r²SCAN run on Ti4ON(20-1) surface in P2/m finished: work function = 3.85 eV
HSE run on CaNb4O6 in P4/mmm finished: computed band gap = 0.00 eV
r²SCAN+D4 run on GaS2 in P-1 finished: lowest optical vibration at Γ = 59 cm⁻¹, highest vibration at Γ, with the longitudinal shift = 475 cm⁻¹, largest principal static permittivity = 11.81
r²SCAN run on Y3Sc2Ge3 in P63/mcm finished: volume = 23.0 Å³/atom
HSE run on TaNbO4 in P2_1 finished: formation energy = -2.69 eV/atom
r²SCAN run on Li4ZnGa in Cmcm finished: computed band gap = 0.00 eV
r²SCAN+U+rVV10 run on CoMoTeO6 in P2_12_12 finished: exfoliation energy = 34.2 meV/Å², exfoliation energy without the dispersion term = 14.9 meV/Å²
r²SCAN run on Hf4N3 in I4/mmm finished: shear modulus = 102 GPa, Young's modulus = 268 GPa
r²SCAN run on TiPdSi in Pnma finished: transmittance of daylight through a film 10 nm thick = 22 %, plasmonic quality −ε1/ε2 at 633 nm = 0.00, reflectance at 633 nm = 55 %, contrast of the reflectance between polarisations at 633 nm = 11 points, mean ε2 of the transitions between bands from 800 to 2500 nm = 40.1, mean absorption of a small sphere in water from 700 to 1350 nm = 3.6 μm² per μm³
r²SCAN run on KGa3 in I-4m2 finished: magnetic moment = 0.00 μB/atom
AMSET without the carriers' screening of phonons (r²SCAN's bands fitted to HSE06's, with spin-orbit coupling) run on Sc3InS6 in R3 finished: mobility of electrons at 600 K by AMSET = 6 cm²/(V s), peak power factor with electrons at 600 K by AMSET = 9.1 μW/(cm K²), Seebeck coefficient with 10¹⁹ electrons per cm³ at 600 K by AMSET = -469 μV/K, peak figure of merit with electrons at 600 K for an assumed lattice = 0.43, mobility of electrons at 600 K by AMSET along the second-best axis = 7 cm²/(V s), rate at which polar phonons scatter electrons in the pure crystal at 600 K = 281.5 per ps
r²SCAN+U run on CaNi2F6 in P-31m finished: density = 3.95 g/cm³, energy above competing phases = 15 meV/atom
r²SCAN run on hafnium ditelluride in P-3m1 finished: root-mean-square Fermi velocity = 4.41 10⁵ m/s, plasma frequency along a = 2.10 eV, plasma frequency along b = 2.10 eV, plasma frequency along c = 0.91 eV
r²SCAN run on Zr3ON(131) surface in C2/m finished: work function = 2.81 eV
r²SCAN+rVV10 run on MgSb2Te4 in R-3m finished: density = 5.92 g/cm³, energy above competing phases = 14 meV/atom, cohesive energy = 2.86 eV/atom
AMSET, without screening, in r²SCAN with spin-orbit coupling run on LaRhTeO6 in P-31c, temperature: 600, carriers: electrons, doping: 19 finished: mobility of electrons at 600 K by AMSET = 1 cm²/(V s), Seebeck coefficient with 10¹⁹ electrons per cm³ at 600 K by AMSET = -566 μV/K, peak power factor with electrons at 600 K by AMSET = 1.9 μW/(cm K²)
r²SCAN run on KSmB12 in Fm-3m finished: width of the clear window above the lowest plasmon = 1.30 eV, width of the hyperbolic range of photon energy = 0.00 eV, chroma C* = 3, lightness L* = 65, redness a* = -2, yellowness b* = 2
HSE run on cubic strontium stannate finished: computed band gap = 3.14 eV [experimental value: SrSnO3 (Pnma): optical gap 3.88 eV (298 K, direct allowed, undoped sample, UV-visible absorption)]
Eliashberg theory (on r²SCAN's linear response, with PBEsol's spin-orbit correction) run on ZrTa2C3 in Immm finished: Sommerfeld coefficient γ in r2SCAN, with any correction for spin-orbit coupling = 6.77 mJ/(mol K²), superconducting temperature by anisotropic Eliashberg theory in r2SCAN, with any correction for spin-orbit coupling = 6.9 K, electron-phonon coupling λ = 0.71, superconducting temperature by isotropic Eliashberg theory = 6.7 K, spread of the superconducting gap over the Fermi surface in r2SCAN, with any correction for spin-orbit coupling = 28 %, London penetration depth without defects in r2SCAN, with any correction for spin-orbit coupling = 38 nm
Boltzmann equation in r²SCAN run on Mg2GaSbO6 in R3 finished: share of the lattice thermal conductivity that is tunnelling between modes at 300 K by the Boltzmann equation in r2SCAN = 2.28 %, ratio of the best direction's lattice thermal conductivity to the worst's at 300 K by the Boltzmann equation in r2SCAN = 1.15, lattice thermal conductivity in its worst direction at 300 K by the Boltzmann equation in r2SCAN = 11.88 W/(m K), mean width of the phonons, as a share of their frequency, at 300 K by the Boltzmann equation in r2SCAN = 1.22 %, mean lattice thermal conductivity at 300 K by the Boltzmann equation in r2SCAN = 12.46 W/(m K), mean lattice thermal conductivity in r2SCAN at 300 K in grains of 20 nm = 3.82 W/(m K)
r²SCAN run on B3 aluminum antimonide finished: volume = 29.5 Å³/atom [experimental value: volume 28.86 Å³/atom (diffraction)]
HSE run on X2-lutetium oxyorthosilicate in C2/c finished: computed least direct gap = 6.25 eV, computed band gap with spin-orbit coupling = 6.24 eV [experimental value: optical gap 6.6 eV (8 K)]
r²SCAN+U with the gap of HSE06, with independent particles run on FeAlTiO5 in Cmc2_1 finished: film's extinction coefficient k at 248 nm = 0.67, film's refractive index n at 248 nm = 2.71
r²SCAN run on InWO4 in P-1 finished: magnetic moment = 0.00 μB/atom
GW (G0W0 from r²SCAN) run on ZnHf2O5 in Cmcm, start: r²SCAN finished: computed band gap = 6.19 eV
r²SCAN run on InAlN2 in P3m1 finished: lattice thermal conductivity in its best direction at 300 K by the Boltzmann equation in r2SCAN = 98.93 W/(m K)
r²SCAN+U run on lithium titanium silicate in P4/nmm finished: volume = 10.1 Å³/atom
r²SCAN run on ZrAuIn in F-43m finished: magnetic moment = 0.00 μB/atom
HSE run on NbO(AsO4) in P4/n finished: computed least direct gap = 4.97 eV, computed band gap with spin-orbit coupling = 4.74 eV
r²SCAN+rVV10 run on In4Te3S2 in C2/m finished: volume = 27.9 Å³/atom
full matrix elements in PBEsol, on HSE06's bands run on B3 beryllium sulphide finished: electron mobility from full matrix elements = 590 cm²/(V s), hole mobility from full matrix elements = 140 cm²/(V s)
QSGW with the vertex run on orthorhombic Sr2Si in Pnma finished: band gap by QSGW with the vertex = 0.89 eV, least direct gap by QSGW with the vertex = 0.89 eV